Calculated properties

compound	space group	system	functional	remark	result	measured
NaAg3Bi2Ni4V6O24	C2/c	(011) surface	r2SCAN+U	may be polar	surface energy σ 0.95 J/m^2	-
AsTe2	P-3m1	-	optB86b-vdW	-	volumetric mass density 6.53 g cm⁻³; energy relative to competing phases 53 meV atom⁻¹; DOS at the Fermi level 0.60 per eV per atom	-
ordered Rb$_{0.25}$K$_{0.5}$Na$_{2.25}$Bi	No. 123	-	r2SCAN+rVV10, at 300 K with vibrations	-	vibrationally corrected r²SCAN volume at 300 K 30.74 Å³ per atom	-
TiRu7O16	Immm	-	r2SCAN	-	B$_0$ 262 GPa	-
rock-salt lead monotelluride	-	-	HSE06, on the structure from r2SCAN+rVV10	-	electronic contribution to the relative permittivity at the HSE06 level 21.96	electronic permittivity = 32.8
ordered Hg$_{0.5}$Cd$_{0.25}$Zn$_{0.25}$Br$_2$	No. 160	-	HSE06	-	theoretical band gap 2.95 eV	-
LaTiTaO6	P312	-	r2SCANh	-	theoretical band gap 4.89 eV	-
K$_2$Ba$_2$Te$_3$	No. 166	-	r2SCAN+rVV10	-	theoretical band gap 2.21 eV	-
NaZn$_2$InTe$_4$	No. 121	-	r2SCAN with spin-orbit coupling	-	r²SCAN valence-band split-off gap Δ$_{so}$ 0.814 eV; VB-edge spin splitting Δ$_v$ from r2SCAN 0.000 meV; linear-in-k spin-splitting parameter of the valence band edge from r²SCAN 0.02 eV Å; relative weight of the Rashba component in the r2SCAN valence-band-edge spin texture 0.00 %; spin splitting at the bottom of the conduction band with the r2SCAN meta-GGA 0.000 meV	-
Nb$_3$W	No. 225	-	PBEsol	-	net magnetic moment μ 0.00 Bohr magnetons per atom	-
Li2CuSi	F-43m	spin-orbit: if heavy	r2SCAN with the coupling to phonons	-	γ (r2SCAN, with SOC correction if any) 3.11 mJ/(mol K²)	-
(10$\bar{1}$1) In$_3$Te surface	No. 166	-	r2SCAN+rVV10	-	surface energy σ 0.54 J/m^2	-